First-principles data

Task: estimate the PBEsol result for Zn3Mg4O7 (R-3m).
Answer: atomic volume 9.5 Å3/atom

Q: What does PBEsol give for ordered RuNiSi0.5Ge0.5 (P3m1) (2.5 GPa)?
A: The length of lattice vector a is 4.033 angstrom, the unit cell dimension c is 5.115 angstrom, the crystallographic density D_x is 9.683 g/cm^3, the average nearest-neighbor distance ⟨d_NN⟩ is 2.429 angstrom and the average distance from the Ru site to its first coordination shell is 2.626 angstrom.

Task: estimate the PBEsol result for TiMg4N4 (P-43m) (keeping the Mg4ZrN4 lattice).
Answer: average nearest-neighbor distance ⟨d_NN⟩ 2.109 angstrom and average Ti-site bond length (4 nearest neighbors) 2.079 angstrom

Task: estimate the MS2 result for CaF2-type In2Au.
Answer: near-Fermi-level density of states (DOS, window half-width ≈ 0.2 eV) 0.323 states/eV per atom and Fermi velocity averaged over the Fermi surface 12.04 10⁵ m/s

Q: What does PBE+U give for MnLi2P2O8 (C2/c)?
A: The calculated band gap on the k-point mesh, which may exceed the true gap (0 if below 0.1 eV) is 1.01 eV.

Q: What does r2SCAN+rVV10 give for ordered InSe0.5S0.5 (P-6m2) (remark: without LO-TO splitting)?
A: The maximum zone-center phonon frequency (no LO-TO splitting) is 281 cm⁻¹.

Q: What does PBE give for TiAl2 (Cmmm) (+0.75% biaxial strain in the (001) plane)?
A: The calculated band-gap energy is 0.00 eV.

Task: estimate the r2SCAN result for a sheet of NbTe2.
Answer: near-Fermi-level density of states (DOS, window half-width ≈ 0.2 eV) 0.971 states/eV per atom and mean 2D Young's modulus 63.85 N/m

Q: What does HSE06 give for ZnGaInO4 (R3m) ((0001) in-plane biaxial strain of +0.8%)?
A: The calculated band-gap energy is 2.78 eV.
In the lab, unstrained ZnGaInO4 (R-3m) shows a band gap of 3.27 eV (powder, optical gap).

Q: What does rev-vdW-DF2 give for Zr2HfSr3O9 (P4/mmm) (remark: doubtful)?
A: The hole eff. mass (directional harmonic avg.) is 1.217 mₑ.

Q: What does PBEsol give for AlZnCuSb2 (Pmmm) (remark: doubtful: it includes the strain energy of another functional's geometry)?
A: The E_form is 0.23 eV per atom.

Task: estimate the r2SCAN result for IrTaBa2O6 (P4/mmm) ((001) in-plane biaxial strain of +4.5%) (remark: doubtful: the average over energy may be far from the value at the Fermi level itself, and can even change the other way).
Answer: near-Fermi-level density of states (DOS, window half-width ≈ 0.2 eV) 0.203 states/eV per atom